Calculated properties

When MgGeTe2 (R-3m) is calculated with r²SCAN, the cell volume per atom is 26.8 Å³ per atom.

We ran GGA-PBEsol on La2NiP2 (I4/mmm) (+1.5% biaxial strain in the (100) plane) and found that its cell volume per atom is 24.2 Å³ per atom.

We ran PET-OMAD-S (machine-learned potential) on LaPdZnGe2 (No. 119) and found that its cell volume per atom is 18.8 Å³ per atom.

When ordered W1.5Mo0.5SiC3 (No. 156) is calculated with r²SCAN, the cell volume per atom is 11.9 Å³ per atom.

We ran GGA-PBEsol on CuSiAsTe (No. 160) and found that its cell volume per atom is 23.1 Å³ per atom.

When MoP (No. 187) (+2.4% uniaxial deformation along [1-100]) is calculated with PET-MAD-S 1.6 (machine-learned potential), the cell volume per atom is 14.6 Å³ per atom. As measured, unstrained MoP (P-6m2) has a volume of 14.35 Å³/atom (diffraction).

We ran GGA-PBEsol on RbMgAgTe2 (No. 119) (-1% uniaxial deformation along [001]) and found that its cell volume per atom is 30.6 Å³ per atom.

We ran rev-vdW-DF2 on B1 ZrC (-2% uniaxial deformation along [111]) and found that its cell volume per atom is 12.8 Å³ per atom. In the lab, unstrained ZrC (Fm-3m) shows a volume of 12.98 Å³/atom (298 K, diffraction).

We ran r²SCAN on Ag2O (No. 136) and found that its cell volume per atom is 15.8 Å³ per atom. Measurements on Ag2O (Pn-3m) find a volume of 17.50 Å³/atom (diffraction).

When Zn3HgS4 (P-43m) is calculated with Stillinger-Weber (force field), the cell volume per atom is 21.2 Å³ per atom.

We ran GGA-PBEsol on HgSn (No. 221) and found that its cell volume per atom is 24.7 Å³ per atom.

When CsCaP (No. 129) ((001) in-plane biaxial strain of +0.5%) is calculated with optB88-vdW, the cell volume per atom is 34.5 Å³ per atom.

When InSb3N2As2 (No. 156) is calculated with r2SCAN+SOC, the cell volume per atom is 26.9 Å³ per atom.

We ran r²SCAN on VSe (P63/mmc) (-1% uniaxial strain along [0001]) (remark: not the ground state) and found that its cell volume per atom is 19.2 Å³ per atom. When unstrained VSe (P63/mmc) is measured, the volume is 16.59 Å³/atom (diffraction).

We ran r²SCAN on tetragonal GeS2 (No. 122) and found that its cell volume per atom is 24.1 Å³ per atom. As measured, GeS2 (I-42d) has a volume of 22.88 Å³/atom (diffraction).

We ran MS1 on MgCd3Te2SSe (Pm) and found that its cell volume per atom is 30.5 Å³ per atom.

When Cd3PbSe4 (Pmmm) is calculated with r2SCAN+SOC, the cell volume per atom is 24.5 Å³ per atom.

When ordered In0.5Ga0.5Se (No. 15) is calculated with rev-vdW-DF2, the cell volume per atom is 26.3 Å³ per atom.

When ordered Hf0.5Zr1.5Cu (No. 99) is calculated with GGA-PBEsol, the cell volume per atom is 18.5 Å³ per atom.

When rock-salt BeO is calculated with GGA-PBEsol, the cell volume per atom is 5.9 Å³ per atom. In experiments on BeO (P63mc), the volume is 6.90 Å³/atom (diffraction).

We ran GGA-PBEsol on Hf2ZrC3 (No. 139) and found that its cell volume per atom is 12.4 Å³ per atom.

We ran SevenNet-l3i5 (machine-learned potential) on V4GaPb (No. 123) and found that its cell volume per atom is 15.5 Å³ per atom.

When CuAlSe2 (No. 84) is calculated with LDA, the cell volume per atom is 23.4 Å³ per atom. In the lab, CuAlSe2 (I-42d) shows a volume of 21.54 Å³/atom (diffraction).

When Mg2Cd2HgSe5 (Imm2) is calculated with vdW-DF3-opt2, the cell volume per atom is 28.1 Å³ per atom.